Simulation summary

We ran TASK on ZnBeSe2 (space group Pmc2_1) and found that its theoretical Eg (direct) is 3.929 eV.
As measured, bulk ZrSe2 (P-3m1) has a smallest direct gap of 1.61 eV. We ran HSE06+D3 on a sheet of zirconium diselenide (ZrSe2) (space group R-3m) (number of layers: 3) and found that its theoretical Eg (direct) is 1.858 eV and its hole effective mass (harmonic mean over directions) is 0.198 m_e.
We ran PBEsol on the (1 0 0) facet of YSrSe2F (space group P4/nmm) (6.1 Å thick) (remark: doubtful: the gap is so narrow that the bands may be crossed or inverted) and found that its theoretical Eg (direct) is 0.041 eV.
Experiment gives bulk SrS (NaCl type, Fm-3m) a smallest direct gap of 4.83 eV (single crystal, 2 K, direct gap at X point). When the (0 0 1) facet of NaCl-type strontium sulfide (14.9 Å thick) is calculated with PBEsol, the theoretical Eg (direct) is 2.352 eV.
When a (0001) film of magnesium bismuthide (Mg3Bi2) (approximately 14 Å thick) is calculated with HSE12s, the theoretical Eg (direct) is 0.697 eV.
We ran HSE06 on the (1 1 0) facet of BeMgSe2 (space group I-42d) (6.0 Å thick) and found that its theoretical Eg (direct) is 3.373 eV.
We ran HISS+SOC on a sheet of Zr3HfSe8 (space group R-3m) (1L) and found that its theoretical Eg (direct) is 1.294 eV and its hole effective mass (harmonic mean over directions) is 0.188 m_e.
We ran HSE06 on the (0 1 0) facet of CaBaO2 (space group Pnma) (9.2 Å thick) and found that its theoretical Eg (direct) is 2.054 eV.
We ran HSE06 on the (100) surface of Cd3Hg2Te5 (space group Imm2) (6.9 Å film) and found that its theoretical Eg (direct) is 1.860 eV.
We ran HSE06 on Zr2Lu2O7 (space group C2/m) and found that its theoretical Eg (direct) is 5.986 eV.
When the (1 1 0) facet of InZnCsP2 (space group C2/m) (11.9 Å thick) is calculated with HSE06, the theoretical Eg (direct) is 1.412 eV.
Experimentally, bulk Bi2Te2Se (R-3m) has a band gap of 0.3 eV. We ran HSE06 on the (0 0 1) facet of Bi2Te2Se (space group P2_1/m) (11.9 Å thick) and found that its theoretical Eg (direct) is 0.876 eV.
We ran WC on the (0 1 0) facet of ZrCa2O4 (space group Pbam) (19.6 Å thick) and found that its theoretical Eg (direct) is 3.670 eV.
We ran HSE06 on Zn3Cd2STe4 (space group R3m) and found that its theoretical Eg (direct) is 1.051 eV.
When the (001) surface of IrBiTe (space group P213) (9.8 Å film) is calculated with HSE12, the theoretical Eg (direct) is 0.834 eV.
We ran SG4 on a (110) film of CdSiSb2 (roughly 9 angstroms thick, using the ordered phase's crystallographic axes, outermost antimony atoms replaced by bismuth) and found that its theoretical Eg (direct) is 0.350 eV.
When the (1 0 0) facet of SnCoY (space group Pnma) (3.6 Å thick) is calculated with HISS+SOC, the theoretical Eg (direct) is 0.716 eV.
As measured, bulk C (diamond, Fd-3m) has a smallest direct gap of 7.35 eV. When the (1 1 1) facet of cubic diamond (carbon) (hydrogen-terminated film, 10.3 Å thick) is calculated with optB88-vdW, the theoretical Eg (direct) is 2.684 eV.
When the (100) surface of Li3ClI2 (space group Imm2) (8.6 Å film) is calculated with vdW-DF-cx, the theoretical Eg (direct) is 4.407 eV.
We ran HSE06 on K2HOBr (space group P2_1/m) and found that its theoretical Eg (direct) is 5.095 eV.
We ran LDA on a sheet of rhodium(III) bromide (RhBr3) (space group C2/m) (number of layers: 4) and found that its theoretical Eg (direct) is 1.149 eV.
We ran rSCAN on Al2GaAsSb2 (space group Cm) and found that its theoretical Eg (direct) is 1.302 eV.
When GaIn5Se3S3 (space group Cm) is calculated with HSE06+D3, the theoretical Eg (direct) is 1.551 eV.
We ran HSE03 on the (010) surface of SrCa2Te3 (space group Immm) (9.6 Å film) and found that its theoretical Eg (direct) is 2.442 eV.